Task: estimate the AM05 result for BaCuSn (P-6m2, No. 187).
Answer: near-Fermi-level density of states (DOS, window half-width ≈ 0.2 eV) 0.797 states/eV per atom and Fermi-surface average of v_F 3.877 10⁵ m/s

Q: What does optB88-vdW give for α-Mg2C3?
A: The calculated smallest direct gap is 2.658 eV.

Q: What does DFT (r2SCAN) give for Ti6Al3C2N (Cm, No. 8) (+1.2% (010) biaxial strain)?
A: The calculated band gap is 0.00 eV.

Task: estimate the DFT (PBEsol) result for Y6AlGaN2 (Fm-3m, No. 225) (sheared by +4.5% between the [110] and [001] axes).
Answer: near-Fermi-level density of states (DOS, window half-width ≈ 0.2 eV) 0.380 states/eV per atom, E_strain 8.586 meV/atom and shear stress 2.927 GPa

Task: estimate the DFT (PBEsol) result for HgZnGe2Bi4 (I-4, No. 82) (remark: without LO-TO splitting).
Answer: top zone-centre optical mode 184 cm^-1

Task: estimate the DFT (r2SCAN) result for CdHgSTe (Pmm2, No. 25).
Answer: lowest zone-centre optic mode frequency (negative when imaginary) 20.13 cm^-1

Q: What does vdW-DF3-opt2 give for Mg2LaYNi4Ga4 (C2/m)?
A: The calculated band gap is 0.00 eV.

Q: What does DFT (PBEsol) give for Ga2AlB2Sb5 (Cm, No. 8)?
A: The formation energy is 0.18 eV/atom.

Task: estimate the PET-OMAD-S (machine-learned potential) result for ScZrW4 (F-43m, No. 216) (-2.25% (111) biaxial strain).
Answer: average volume per atom 17.6 A^3/atom

Task: estimate the DFT (r2SCAN) result for fergusonite YNbO4.
Answer: formation energy -3.53 eV/atom

Task: estimate the non-SCC DFTB (tight binding) result for BN (F-43m, No. 216) (under uniaxial strain of +2% in the [001] direction).
Answer: calculated smallest direct gap 8.654 eV
In the lab, BN (hexagonal (h-BN), P63/mmc) shows a smallest direct gap of 6.4 eV (film, 300 K, photocurrent spectroscopy).

Task: estimate the HISS result for MnCo3Ga4 (P4/mmm, No. 123) (under uniaxial strain of +1% in the [001] direction).
Answer: average volume per atom 13.4 A^3/atom

Q: What does hybrid DFT (HSE06) give for delafossite AgInO2 (R-3m) (-1.2% uniaxial strain along [1-100])?
A: The a-axis lattice constant is 3.269 angstrom, the unit-cell parameter c is 18.93 angstrom, the density is 7.184 g cm⁻³, the mean nearest-neighbour distance is 2.104 angstrom, the minimum first-shell distance around In is 2.167 angstrom and the maximum distance from In to its first-shell neighbors is 2.182 angstrom.
Experiment gives unstrained AgInO2 (R-3m) a = 3.277, c = 18.878 Å (diffraction).

Task: estimate the HISS+SOC result for AlIn2GaO4F4 (Cm) (remark: doubtful: the cell and its end members may not have kept one structure).
Answer: E_mix (ref. AlGa3O4F4 and AlIn3O4F4, both P3m1) 25.90 meV/atom

Task: estimate the PET-OMAD-S (machine-learned potential) result for PtCu4 (I4/m).
Answer: Hill shear modulus 46.54 GPa, VRH Young's modulus 128.2 GPa, elastic stiffness c11 225.9 GPa, elastic stiffness c12 144.0 GPa, elastic stiffness c13 156.2 GPa and elastic stiffness c33 205.2 GPa

Q: What does SevenNet-0 (machine-learned potential) give for La2Pd2PAsO2 (P4mm) (remark: doubtful: it relaxed to a cell whose proportions differ from the given one's by over 8%)?
A: The formation energy is -1.84 eV/atom.